DFT results

When ZnRh (Pm-3m) is measured, a = 3.009 Å (X-ray diffraction). DFT-PBEsol predicts that CsCl-type ZnRh has a ρ of 10.56 g cm⁻³, a ⟨d$_{NN}$⟩ of 2.581 Å, a length of lattice vector a of 2.980 Å and a mean Zn-site bond distance (CN = 8) of 2.581 Å. Experiment gives unstrained Al2SiO5 (Pnma) a band gap of 9.1 eV (single crystal, XPS valence edge plus core-level electron energy loss onset). mBJ predicts that sillimanite (Al$_2$SiO$_5$) ((100)-plane biaxial strain: +0.8%) has a calculated smallest direct gap of 7.220 eV. DFT-PBEsol gives Ag$_2$CuAl$_2$ in I4/mmm, No. 139 an unscreened plasma energy averaged over polarisation directions of 7.292 eV, an ω$_p$ (basal plane) of 7.130 eV, an intraband plasma frequency ω$_p$ (E ∥ c) of 7.606 eV, a ⟨ρλ⟩ (orientational average) of 11.39 10⁻¹⁶ Ω m², a basal-plane ρλ of 11.71 10⁻¹⁶ Ω m² and a ρ$_0$ × λ (∥ c) of 10.79 10⁻¹⁶ Ω m². DFT (LDA) predicts that lithium tellurite in Cc, No. 9 has a calculated smallest direct gap of 3.052 eV. DFT-PBE predicts that a two-dimensional structure of WMoSe$_3$Te (uniaxially strained in-plane by +1.5%, normal to a shortest lattice vector, remaining dimensions unchanged) (remark: doubtful) has an ionisation energy of 5.31 eV. In experiments on unstrained CaF2 (fluorite, Fm-3m), the highest zone-centre phonon is 323 cm⁻¹ (single crystal, 300 K, Raman spectroscopy). PET-OMAD-S (machine-learned potential) gives calcium fluoride in Fm-3m, No. 225 (-1.5% [110] uniaxial strain) (remark: without LO-TO splitting) a highest Γ-point phonon frequency of 324 1/cm. Experimentally, unstrained Ti2N (I41/amd) has a volume of 12.58 Å³/atom (diffraction). GFN1-xTB (tight binding) predicts that δ′-dititanium nitride ((001)-plane biaxial strain: -0.8%) has an average volume per atom of 12.2 Å3/atom. GFN1-xTB (tight binding) gives ordered InAs$_{0.75}$P$_{0.25}$ in P-43m, No. 215 (+1.5% [001] uniaxial strain) an average volume per atom of 27.7 Å3/atom. DFT (LDA) predicts that cubic SrF2 in Fm-3m has a calculated smallest direct gap of 7.046 eV. DFT-PBE predicts that Ti$_2$YScO$_6$ in P3m1, No. 156 (at 3 gigapascals) has a calculated E$_g$ of 0.00 eV. DFT-r2SCAN predicts that Sr$_2$TiRuO$_6$ in I4/m, No. 87 has a N(E) within ~0.2 eV of E$_F$ of 0.217 states/eV per atom, an electron spin polarization in an energy window around E$_F$ of -100 % and a largest on-site spin moment of 1.445 μB. MACE-MPA-0 (machine-learned potential) predicts that ordered PtGe$_{0.5}$Si$_{0.5}$ in P4/mmm, No. 123 (remark: without LO-TO splitting) has a highest Γ-point phonon frequency of 269 1/cm. PET-OMat-S (machine-learned potential) gives alpha-Si3N4 in P31c (+1.6% biaxial strain in the (10-10) plane) an E$_{strain}$ of 7.585 meV atom⁻¹ and a mean in-plane stress (negative in compression) of 7.050 GPa. DFT-PBE gives B2 TiPd a formation energy from the elements of -0.47 eV/atom. DFT-PBEsol predicts that AuScSe2 in P3m1 (+2.4% biaxial strain in the (11-20) plane) has a length of lattice vector a of 4.332 Å, a length of lattice vector c of 6.351 Å, a ρ of 6.584 g cm⁻³, a ⟨d$_{NN}$⟩ of 2.588 Å, a distance from selenium to the closest atom in its first coordination shell of 2.547 Å and a distance from selenium to the furthest atom in its first coordination sphere of 2.663 Å. DFT-PBEsol gives Sr$_2$CaF$_6$ in Immm, No. 71 (remark: doubtful) a harmonic average of the effective mass of holes over crystal directions of 2.381 m_e. In experiments on Rb2O2 (Immm), the formation enthalpy is -472 kJ/mol, or -1.223 eV/atom (298 K). DFT-PBEsol gives RbO in F-43m, No. 216 a formation energy from the elements of -0.26 eV/atom. DFT-PBE gives Ca$_2$WMoO$_8$ in C2, No. 5 (-2.4% [010] uniaxial strain) (remark: doubtful) a harmonic average of the effective mass of holes over crystal directions of 3.528 m_e. MS2 predicts that Li$_2$TaNbO$_6$ in P4/m, No. 83 (remark: doubtful: it includes the strain energy of another functional's geometry) has a formation energy from the elements of -2.56 eV/atom. DFT-PBEsol predicts that FeSi-type cobalt monosilicide ((001)-plane biaxial strain: -4.5%) has an average volume per atom of 10.0 Å3/atom. DFT-PBEsol gives ZrGeSi$_2$O$_8$ in Pm, No. 6 a formation energy from the elements of -2.57 eV/atom. DFT-PBE gives CdZn3Se4 in Amm2 a harmonic average of the effective mass of holes over crystal directions of 0.204 m_e. DFT-PBEsol gives W$_2$MoO$_9$ in Cmmm, No. 65 ((001)-plane biaxial strain: -2.25%) an average volume per atom of 14.4 Å3/atom. DFT-PBEsol predicts that TlAlSb$_2$ in P-4m2, No. 115 has a G$_{VRH}$ of 20.86 GPa, a Young's modulus (Voigt–Reuss–Hill average) of 54.02 GPa, an elastic constant C$_{11}$ of 76.08 GPa, an elastic constant C$_{12}$ of 23.18 GPa, an elastic constant C$_{13}$ of 34.11 GPa and an elastic constant C$_{33}$ of 60.40 GPa.